Simulation summary

PBEsol predicts that MgAlB$_4$ in Immm, orthorhombic has an electron-phonon coupling strength λ of 0.305 and a conduction-electron mean free path at 300 K of 35.28 nm. WC gives KAuC$_2$ in P4$_2$/mmc, tetragonal ((001) biaxial strain, ε = -2.4%) an atomic volume of 23.9 A^3/atom. SCAN gives TiNbMoRu in F-43m, cubic a calculated band gap E$_g$ of 0.00 eV. Experiment gives BiFeO3 (R3c) a highest zone-centre phonon of 525 cm⁻¹ (rhombohedral R3c, bulk sample, E mode, Raman spectroscopy). PET-OMat-S (machine-learned potential) predicts that rhombohedral BiFeO3 in R3c (remark: without LO-TO splitting) has a top zone-centre optical mode of 621 cm-1. PBEsol predicts that PbCd$_2$S$_3$ in Imm2, orthorhombic (under uniaxial strain of +1.5% in the [001] direction) has a total energy per atom referenced to zero strain of 0.300 meV/atom and a uniaxial stress (+ tensile, − compressive) of 0.238 GPa. r2SCAN gives MnRh$_2$Sn in I4/mmm, tetragonal a theoretical density of 10.32 g/cc, a mean nearest-neighbor separation of 2.714 angstrom, an a of 4.260 angstrom, a c-axis lattice parameter of 6.728 angstrom and a mean Mn-site bond distance (CN = 12) of 2.813 angstrom. PBEsol+SOC gives orthorhombic VIr (under uniaxial strain of -1% in the [100] direction) a ⟨v$_F$⟩ of 2.596 10⁵ m/s. EAM (force field) predicts that Ag4Al in I4/m (remark: doubtful: it relaxed to a cell whose proportions differ from the given one's by over 8%) has an atomic volume of 17.5 A^3/atom. M05-2X gives GaAl$_2$BP$_4$ in R3m, rhombohedral (+2.4% biaxial strain in (0001), no Poisson relaxation) a calculated lowest direct band-gap energy E$_{dir}$ of 3.776 eV. As measured, CaGe2O5 (phase not stated) has a density of 4.86 g/cm³. HSE06 predicts that titanite-type CaGe2O5 in C2/c has an a of 6.584 angstrom, a unit cell dimension b of 8.779 angstrom, a c-axis lattice parameter of 6.908 angstrom, a theoretical density of 4.814 g/cc, a mean nearest-neighbor separation of 1.835 angstrom and an angle between the a and c axes of the conventional cell of 113.5 deg. r2SCAN gives Nb10ReNi in I4/mmm a lowest ω$_{opt}$(Γ) (< 0 if imaginary) of 70.26 cm-1. HSE06 gives Sr$_2$AlNbO$_6$ in I4/m, tetragonal (remark: doubtful) an atomic volume of 11.7 A^3/atom. As measured, LiCdBO3 (P-1) has a volume of 10.99 Å³/atom (diffraction). MACE-MPA-0+D3(BJ) (machine-learned potential) gives LiCdBO$_3$ in P-1, triclinic an atomic volume of 11.2 A^3/atom. HSE06 gives BaSiO$_3$ in Pm-3m, cubic (lattice fixed to that of SrSiO$_3$) a lowest ω$_{opt}$(Γ) (< 0 if imaginary) of 306.3 cm-1. optB88-vdW gives Y3OsZn2 in P4/mmm a D(E) averaged from about 0.2 eV below to about 0.2 eV above E$_F$ of 0.822 states/eV per atom, a shear modulus (VRH average) of 37.93 GPa, an aggregate Young's modulus Y (VRH) of 97.96 GPa, an elastic tensor component C$_{11}$ of 133.3 GPa, an elastic tensor component C$_{12}$ of 59.77 GPa and an elastic tensor component C$_{13}$ of 57.65 GPa. HSE06 gives Rb$_3$TaS$_2$Se$_2$ in Fmm2, orthorhombic a calculated lowest direct band-gap energy E$_{dir}$ of 3.292 eV. LDA predicts that Ge$_5$SSe$_2$Te$_2$ in R3m, rhombohedral has an atomic volume of 22.9 A^3/atom. PBEsol predicts that Co$_2$CuSi$_2$ in P4/mbm, tetragonal has a bulk elastic modulus of 217 GPa. r2SCAN gives KF$_2$ in I4/mmm, tetragonal (remark: without LO-TO splitting) a top zone-centre optical mode of 433 cm-1. r2SCAN gives InGa2AlP3Sb in Cm an atomic volume of 23.7 A^3/atom. PBEsol gives HgPb$_2$ZnTe$_4$ in C2/m, monoclinic a ΔE$_f$ of -0.21 eV per atom. WC predicts that Hf$_2$TaNbGe$_2$ in Immm, orthorhombic has a calculated band gap E$_g$ of 0.00 eV. vdW-DF-cx gives Mo$_2$Nb$_2$CN$_3$ in Pmm2, orthorhombic a ΔE$_f$ of -1.10 eV per atom. MS2 predicts that InTaSe$_4$ in P2/c, monoclinic has a D(E) averaged from about 0.4 eV below to about 0.4 eV above E$_F$ of 0.153 states/eV per atom. HSE06@PBE predicts that ordered Cd$_{0.75}$Zn$_{0.25}$Te in P-4m2, tetragonal has a calculated band gap E$_g$ of 1.58 eV. GAM predicts that Co$_2$AlGe in P4/mmm, tetragonal has a net magnetic moment μ of 0.32 μB/atom. OFR2 predicts that Mg$_2$Si$_2$PSb$_3$ in C2, monoclinic has a harmonic mean of the directional hole effective masses of 0.229 m_0. PET-OMat-S (machine-learned potential) gives YZn2Al2 in I4/mmm a bulk elastic modulus of 80 GPa. r²SCAN+D3(BJ) predicts that Ca$_2$Al$_2$O$_5$ in Ima2, orthorhombic has a lowest ω$_{opt}$(Γ) (< 0 if imaginary) of 165.2 cm-1, an average electronic part of the relative permittivity of 3.211 and a direction-averaged n(0) of 1.792. PBEsol predicts that HfPd in P4/nmm, tetragonal has a lowest ω$_{opt}$(Γ) (< 0 if imaginary) of 106.8 cm-1. PET-OMat-S+D3(BJ) (machine-learned potential) predicts that GeSbSe$_3$ in R-3, rhombohedral (under uniaxial strain of +1% in the [1-100] direction) has a total energy per atom referenced to zero strain of 0.396 meV/atom and a uniaxial stress (+ tensile, − compressive) of 0.418 GPa. CHGNet 0.3.0 (machine-learned potential) predicts that TiGaSi in Cmcm, orthorhombic (+1.6% strain along the [010] axis, no transverse cell relaxation) has a lowest ω$_{opt}$(Γ) (< 0 if imaginary) of 79.93 cm-1.